First-principles data

Q: What does r2SCAN meta-GGA give for Ti2PdIn (space group No. 123)?
A: The density of states within about 0.2 eV of the Fermi energy is 1.029 states/eV per atom and the mean Fermi speed is 3.575 10⁵ m/s.

Task: estimate the DFT-LDA result for Nb2V3Al (space group R-3m) (-2.4% biaxial strain in the (11-20) plane).
Answer: density of states within about 0.2 eV of the Fermi energy 1.058 states/eV per atom

Q: What does r2SCAN meta-GGA give for AlSiCN (space group No. 156) (-2.4% biaxial strain in the (0001) plane)?
A: The lattice parameter a is 3.017 Å, the cell length c is 5.064 Å, the ρ_calc is 3.374 g/cc, the average nearest-neighbour interatomic distance is 1.829 Å, the shortest C–X distance (X in the first shell) is 1.837 Å and the maximum distance from C to its first-shell neighbors is 1.992 Å.

Task: estimate the r2SCAN meta-GGA result for SbSO (space group No. 139).
Answer: lowest zone-center optical phonon frequency (negative if imaginary) -109.0 cm-1

Task: estimate the r2SCAN-L result for Ti3W3Ge2Si (space group P-62m).
Answer: volume 16 Å3/atom

Q: What does MS-PBEl give for RbCrS2 (space group R3m) (+2% biaxial strain in the (10-10) plane, other dimensions held)?
A: The calculated VBM–CBM gap is 1.8 eV.

Task: estimate the DFT (PBEsol) result for Zr2WIn (space group No. 123).
Answer: lowest zone-center optical phonon frequency (negative if imaginary) 119.3 cm-1, basal-plane ρ_e-ph at room temperature 26.93 μΩ-cm, phonon-induced electrical resistivity in the c direction at room temperature 47.78 μΩ-cm, λ 0.482 and electron mean free path (EMFP) at room temperature 5.264 nm

Task: estimate the AM05 result for NbRu2Al (space group No. 225).
Answer: volume 14 Å3/atom
In experiments on it, the volume is 14.43 Å³/atom (diffraction).

Q: What does r2SCAN meta-GGA give for TiVSi2C4 (space group No. 6)?
A: The calculated VBM–CBM gap is 0.0 eV.

Task: estimate the DFT (PBEsol) result for CaCu3B (space group No. 187).
Answer: lowest zone-center optical phonon frequency (negative if imaginary) 123.8 cm-1

Task: estimate the DFT-LDA result for Ag5Mg (space group No. 155).
Answer: volume 16 Å3/atom

Q: What does r2SCAN meta-GGA give for GeSi5C6 (space group No. 25) (on the lattice of SnSi5C6)?
A: The calculated VBM–CBM gap is 1.7 eV.

Task: estimate the mBEEF result for SrCoF6 (space group No. 166).
Answer: magnetization M 0.6 μ_B/atom

Q: What does DFT (PBEsol) give for Au2ZnGeS4 (space group No. 121)?
A: The volume is 21 Å3/atom.

Task: estimate the EAM (force field) result for L12 PdCu3 (space group Pm-3m).
Answer: lowest zone-center optical phonon frequency (negative if imaginary) 140.0 cm-1

Task: estimate the PET-OMat-S (machine-learned potential) result for NbZrCN (space group R3m) (remark: without LO-TO splitting).
Answer: maximum zone-center phonon frequency (no LO-TO splitting) 602 cm-1

Task: estimate the PET-MAD-S 1.6+D3(BJ) (machine-learned potential) result for Sn3Pb2Si3 (space group P3m1).
Answer: lowest zone-center optical phonon frequency (negative if imaginary) 31.57 cm-1

Q: What does WC give for Hf4CuGaC2 (space group No. 187)?
A: The density of states within about 0.2 eV of the Fermi energy is 0.497 states/eV per atom.

Q: What does HSE06 hybrid DFT give for ordered Ba0.5Sr0.5Au2 (space group No. 12)?
A: The calculated VBM–CBM gap is 0.0 eV.

Task: estimate the DFT (PBEsol) result for In2MnZnF6 (space group Fm-3m) (+1% biaxial strain in the (110) plane).
Answer: magnetization M 0.5 μ_B/atom

Q: What does rev-vdW-DF2 give for Pd3Zn (space group No. 47)?
A: The volume is 15 Å3/atom.

Task: estimate the r2SCAN+SOC result for La3AuN3 (space group No. 123).
Answer: density of states within about 0.2 eV of the Fermi energy 0.246 states/eV per atom

Task: estimate the MN15 result for ordered In0.75Ga0.25P0.5Sb0.5 (space group No. 5).
Answer: calculated VBM–CBM gap 1.7 eV

Q: What does r2SCAN meta-GGA give for Hf5Si (space group No. 155)?
A: The volume is 21 Å3/atom.